Calculated properties

## orthorhombic C$_{4}$H$_{6}$O$_{2}$ (space group No. 43), P = 4 GPa
HSE06+D3 results
calculated band gap: 6.2 eV

## tetragonal BP (space group No. 136)
HSE06 results
calculated band gap: 1.1 eV
measured: BP (adamantine, F-43m): band gap = 2.0 eV (300 K)

## ZnSiO$_{3}$ ilmenite
PBEsol+SOC results
calculated band gap: 3.9 eV

## tetragonal ordered W$_{0.75}$Mo$_{0.25}$O$_{3}$ (space group No. 107), +2.4% [100] uniaxial strain
HSE06 results
calculated band gap: 1.4 eV

## rhombohedral Nb$_{7}$Rh$_{6}$ (space group No. 166)
PBEsol+DMFT results
calculated band gap: 0.0 eV

## orthorhombic Zn$_{2}$GaMg (space group No. 51), +1% [001] uniaxial strain
HSE12s+SOC results
calculated band gap: 0.0 eV

## tetragonal Ni$_{3}$Cd (space group No. 139), cell parameters taken from Ni$_{3}$Ga
OFR2 results
calculated band gap: 0.0 eV

## trigonal V$_{3}$Se$_{4}$Te$_{2}$ (space group No. 156), nonmagnetic calculation
r2SCAN+D3(BJ) results
calculated band gap: 0.0 eV

## monoclinic CaLi$_{4}$As$_{2}$ (space group No. 12), cell parameters taken from CaLi$_{4}$P$_{2}$
r²SCAN results
calculated band gap: 1.2 eV

## Ca5Cd4Sn (space group P4/mmm)
r2SCAN+SOC results
calculated band gap: 0.0 eV

## spinel TiS$_{2}$
HSE12s results
calculated band gap: 0.3 eV
measured: TiS2 (P-3m1): band gap = 0.3 eV (give or take 0.1, an indirect gap, at an unstated temperature, by angle-resolved photoemission, on a nearly stoichiometric sample)

## FePt2Zn (space group Pmmm), spins parallel
HISS results
calculated band gap: 0.0 eV

## cubic SrFeO$_{3}$, (111) plane strained biaxially by +2%, remaining dimensions unchanged
HSE06 results
calculated band gap: 0.0 eV
measured: SrFeO3 (Pm-3m): band gap = 0.0 eV (film, ellipsometry)

## monoclinic AgCrP$_{2}$S$_{6}$ (space group No. 13)
HSE03 results
remark: not the ground state
calculated band gap: 1.9 eV
measured: optical gap = 1.32 eV (300 K, absorption onset from transmission and reflection)

## RuAu5 (space group C2/m)
HSE06 results
calculated band gap: 0.0 eV

## orthorhombic MgV$_{2}$O$_{5}$ (space group No. 63), +2.4% [001] uniaxial strain, lateral dimensions fixed
HSE06 results
calculated band gap: 3.4 eV

## orthorhombic-I ZrO2 (space group Pbca), +1.6% biaxial strain in the (001) plane
r2SCANh results
calculated band gap: 5.0 eV
measured: unstrained ZrO2 (phase not stated): band gap = 5.8 eV (indirect)

## tetragonal Co$_{2}$HfSi$_{2}$ (space group No. 139), +3% [110] uniaxial strain, lateral dimensions fixed
r2SCAN+rVV10 results
calculated band gap: 0.0 eV

## hexagonal TiPdSi (space group No. 189)
HSE06 results
calculated band gap: 0.0 eV

## rock-salt ZnO, -0.5% [111] uniaxial strain
HSE06 results
calculated band gap: 2.7 eV
measured: unstrained ZnO (phase not stated): band gap = 3.2 eV (probably optical gap)

## rhombohedral Ba$_{2}$PtNiO$_{6}$ (space group No. 148), cell parameters taken from Sr$_{2}$PtNiO$_{6}$
GGA-PBEsol results
calculated band gap: 0.0 eV

## triclinic C$_{4}$N$_{5}$S$_{3}$ (space group No. 2), +2% [010] uniaxial strain
rVV10 results
calculated band gap: 0.0 eV

## tetragonal MnFe$_{6}$Co (space group No. 123), +0.75% [001] uniaxial strain
GGA-PBEsol results
calculated band gap: 0.0 eV

## Ti5Ru3 (space group P4/mmm), +2.4% biaxial strain in the (100) plane, other dimensions held
SCAN results
calculated band gap: 0.0 eV